Ca3SnN in Pm-3m by r²SCAN -> largest local moment 0.20 μB, net magnetization 0.04 T, magnitude of the spin polarisation of the Fermi-level density of states 34 %, ferromagnetic stabilization energy relative to the lowest competing magnetic order 7 meV per magnetic atom
Cu4Lu5Y in No. 123 by r²SCAN (remark: the magnetic order is undecided) -> largest local moment 0.22 μB, net magnetization 0.00 T, magnitude of the spin polarisation of the Fermi-level density of states 0.0 %, ferromagnetic stabilization energy relative to the lowest competing magnetic order -1 meV per magnetic atom
Zr7F26 in Ibam by r²SCAN (remark: the magnetic order is undecided) -> largest local moment 0.40 μB, net magnetization 0.00 T
B3Cr2 in No. 63 by r²SCAN -> largest local moment 1.62 μB, net magnetization 0.00 T, magnitude of the spin polarisation of the Fermi-level density of states 0.0 %
Hf2FeH2 in I4/mmm by r²SCAN -> largest local moment 1.43 μB, net magnetization 0.00 T, magnitude of the spin polarisation of the Fermi-level density of states 0.0 %, ferromagnetic stabilization energy relative to the lowest competing magnetic order -13 meV per magnetic atom
HgTi2Si2N5 in P-6m2 by r2SCAN+rVV10 (remark: the magnetic order is undecided) -> largest local moment 0.10 μB, net magnetization 0.03 T, magnitude of the spin polarisation of the Fermi-level density of states 7 %, ferromagnetic stabilization energy relative to the lowest competing magnetic order 1.5 meV per magnetic atom
Hf2Nb(SH)S5 in Cm by r2SCAN+D4 -> largest local moment 0.77 μB, net magnetization 0.00 T, ferromagnetic stabilization energy relative to the lowest competing magnetic order -12 meV per magnetic atom
HfMoSi in No. 189 by r²SCAN -> largest local moment 0.39 μB, net magnetization 0.14 T, magnitude of the spin polarisation of the Fermi-level density of states 29 %, ferromagnetic stabilization energy relative to the lowest competing magnetic order 6.8 meV per magnetic atom
schafarzikite (FeO4Sb2) by r²SCAN -> largest local moment 3.41 μB, net magnetization 0.00 T, ferromagnetic stabilization energy relative to the lowest competing magnetic order -18 meV per magnetic atom [measured: ordered moment 3.8 μB (for Fe, 4.2 K)]
KMnP in No. 129 by r2SCAN+rVV10 -> largest local moment 3.89 μB, net magnetization 0.00 T, ferromagnetic stabilization energy relative to the lowest competing magnetic order -472 meV per magnetic atom [measured: ordered moment 3.96 μB (powder, for Mn, 12 K, neutron diffraction)]
NaVO2 in R-3m by r2SCAN+U (remark: the magnetic order is undecided) -> largest local moment 1.52 μB, net magnetization 0.00 T [measured: NaVO2 (C2/m): ordered moment 0.98 μB (powder, for V)]
B4Co4Gd in No. 137 by r²SCAN -> largest local moment 6.96 μB, net magnetization 1.28 T, magnitude of the spin polarisation of the Fermi-level density of states 63 %, ferromagnetic stabilization energy relative to the lowest competing magnetic order 6 meV per magnetic atom
inverse perovskite NPbSr3 by r²SCAN -> largest local moment 0.23 μB, net magnetization 0.04 T, magnitude of the spin polarisation of the Fermi-level density of states 42 %, ferromagnetic stabilization energy relative to the lowest competing magnetic order 7 meV per magnetic atom
KRu2B2 in I4/mmm by r²SCAN (remark: the magnetic order is undecided) -> largest local moment 0.25 μB, net magnetization 0.07 T, magnitude of the spin polarisation of the Fermi-level density of states 6 %, ferromagnetic stabilization energy relative to the lowest competing magnetic order -0.1 meV per magnetic atom
AsClK2Mn in No. 129 by r2SCAN+rVV10 -> largest local moment 4.08 μB, net magnetization 0.00 T, ferromagnetic stabilization energy relative to the lowest competing magnetic order -382 meV per magnetic atom
Mn2PdRh in No. 225 by r²SCAN (remark: the magnetic order is undecided) -> largest local moment 4.03 μB, net magnetization 1.86 T, magnitude of the spin polarisation of the Fermi-level density of states 16 %, ferromagnetic stabilization energy relative to the lowest competing magnetic order 1 meV per magnetic atom
Li5Rh2 in No. 127 by r2SCAN+rVV10 -> largest local moment 0.53 μB, net magnetization 0.00 T, magnitude of the spin polarisation of the Fermi-level density of states 0.0 %, ferromagnetic stabilization energy relative to the lowest competing magnetic order -12.6 meV per magnetic atom
Ru7Sb3Ti5 in No. 160 by r²SCAN (remark: the magnetic order is undecided) -> largest local moment 0.21 μB, net magnetization 0.03 T, magnitude of the spin polarisation of the Fermi-level density of states 58 %, ferromagnetic stabilization energy relative to the lowest competing magnetic order 0.8 meV per magnetic atom
BaNb6S8 in No. 147 by r2SCAN+rVV10 -> largest local moment 0.08 μB, net magnetization 0.01 T, magnitude of the spin polarisation of the Fermi-level density of states 7 %, ferromagnetic stabilization energy relative to the lowest competing magnetic order 19 meV per magnetic atom
Fe3GeTe2 in No. 194 by r2SCAN+rVV10 -> largest local moment 2.77 μB, net magnetization 0.69 T, magnitude of the spin polarisation of the Fermi-level density of states 36 %, ferromagnetic stabilization energy relative to the lowest competing magnetic order 6 meV per magnetic atom [measured: ordered moment 1.625 μB (for Fe, saturation moment per Fe at 0 K), saturation moment per atom 0.7391 μB (2 K, vibrating-sample magnetometry)]
C4UZr3 in No. 221 by r²SCAN (remark: the magnetic order is undecided) -> largest local moment 0.83 μB, net magnetization 0.00 T, magnitude of the spin polarisation of the Fermi-level density of states 0.0 %, ferromagnetic stabilization energy relative to the lowest competing magnetic order -1.3 meV per magnetic atom
Co2CuGe in No. 139 by r²SCAN -> largest local moment 1.17 μB, net magnetization 0.00 T, magnitude of the spin polarisation of the Fermi-level density of states 0.0 %, ferromagnetic stabilization energy relative to the lowest competing magnetic order -43 meV per magnetic atom
OsSi2Y2 in No. 12 by r²SCAN -> largest local moment 0.07 μB, net magnetization 0.02 T, magnitude of the spin polarisation of the Fermi-level density of states 48 %, ferromagnetic stabilization energy relative to the lowest competing magnetic order 5 meV per magnetic atom
Ti2Mo3S10 in Cm by r²SCAN (remark: the magnetic order is undecided) -> largest local moment 0.20 μB, net magnetization 0.05 T, magnitude of the spin polarisation of the Fermi-level density of states 24 %, ferromagnetic stabilization energy relative to the lowest competing magnetic order -1 meV per magnetic atom
Rh2TiSn in Fm-3m by r²SCAN (remark: the magnetic order is undecided) -> largest local moment 0.35 μB, net magnetization 0.18 T, magnitude of the spin polarisation of the Fermi-level density of states 2 %, ferromagnetic stabilization energy relative to the lowest competing magnetic order 2.9 meV per magnetic atom
F2La3Si3 in No. 63 by GGA-PBEsol -> largest local moment 0.12 μB, net magnetization 0.03 T, magnitude of the spin polarisation of the Fermi-level density of states 4 %, ferromagnetic stabilization energy relative to the lowest competing magnetic order 5 meV per magnetic atom
BaNi2S2 in No. 139 by r²SCAN (remark: the magnetic order is undecided) -> largest local moment 0.92 μB, net magnetization 0.26 T, magnitude of the spin polarisation of the Fermi-level density of states 100 %, ferromagnetic stabilization energy relative to the lowest competing magnetic order 1 meV per magnetic atom
Bi2MgYb in No. 129 by r²SCAN (remark: the magnetic order is undecided) -> largest local moment 0.08 μB, net magnetization 0.01 T, magnitude of the spin polarisation of the Fermi-level density of states 70 %, ferromagnetic stabilization energy relative to the lowest competing magnetic order 0.0 meV per magnetic atom
Na2PdSr2 in No. 139 by r²SCAN -> largest local moment 0.03 μB, net magnetization 0.02 T, magnitude of the spin polarisation of the Fermi-level density of states 8 %
LiTi2WIn2 in P4/mmm by r²SCAN (remark: the magnetic order is undecided) -> largest local moment 0.12 μB, net magnetization 0.03 T, magnitude of the spin polarisation of the Fermi-level density of states 9 %, ferromagnetic stabilization energy relative to the lowest competing magnetic order 0.8 meV per magnetic atom
Pt3Y7 in No. 186 by GGA-PBEsol (remark: the magnetic order is undecided) -> largest local moment 0.11 μB, net magnetization 0.06 T, magnitude of the spin polarisation of the Fermi-level density of states 18 %
C5Hf4Np in No. 139 by r²SCAN -> largest local moment 2.18 μB, net magnetization 0.00 T, magnitude of the spin polarisation of the Fermi-level density of states 0.0 %, ferromagnetic stabilization energy relative to the lowest competing magnetic order -11 meV per magnetic atom